Computed values

Formula; Symmetry; Case; Method; Remark; Result; experimental value
LiO2Cl; Cmcm; at 1 GPa; BEEF-vdW; -; average volume per atom 14.8 A^3/atom; LiO2Cl (P42/ncm) at ambient pressure: volume 14.35 Å³/atom (293 K, diffraction)
Pt2YCa; P4/mmm; +1.5% axial strain along [001] at fixed cross-section; GGA-PBEsol; doubtful; average band velocity magnitude at EF 6.724 10⁵ m/s; -
BiAgLi2I6; R3; -; HSE06 hybrid DFT; -; calculated lowest direct bandgap 3.457 eV; -
VHfF6; Fm-3m; -; HSE06 hybrid DFT; -; total magnetic moment per atom 0.38 μB per atom; -